First-principles data

| Formula | Space group | System | Method | Mean atomic volume [Å^3/atom] | experiment |
|---|---|---|---|---|---|
| NiInBi | P6_3mc, no. 186 | - | PET-OMat-S (machine-learned potential) | 22.9 | - |
| InGa4PAs4 | R3m, no. 160 | (0001) plane strained biaxially by -0.75% | r²SCAN+D4 | 22.8 | - |
| Hf2SSe3 | P-1 | - | r²SCAN+rVV10 | 25.2 | - |
| HfNBr | Pmmn, no. 59 | - | PET-MAD-S 1.6+D3(BJ) (machine-learned potential) | 21.1 | volume 21.12 Å³/atom (diffraction) |
| MgAs2P2 | P2_1/c, no. 14 | - | r²SCAN | 21.7 | - |
| In4Al3PAs6 | R3m, no. 160 | - | MACE-MPA-0 (machine-learned potential) | 26.3 | - |
| MgZnAg2 | Fm-3m, no. 225 | - | PET-MAD-S 1.6 (machine-learned potential) | 16.5 | volume 16.78 Å³/atom (diffraction) |
| CuPdAs | P4/nmm, no. 129 | - | PBEsol | 14.6 | - |
| AlInSi2S6 | Cm, no. 8 | +2.4% uniaxial deformation along [100] | rVV10 | 21.8 | - |
| Hg4Se3Te | R3m | +2.4% biaxial strain in the (11-20) plane | LDA | 30.2 | - |
| YRu6P4 | P-6m2, no. 187 | - | r²SCAN | 13.9 | - |
| Al4NP2Sb | P-4m2, no. 115 | - | MACE-MPA-0 (machine-learned potential) | 19.3 | - |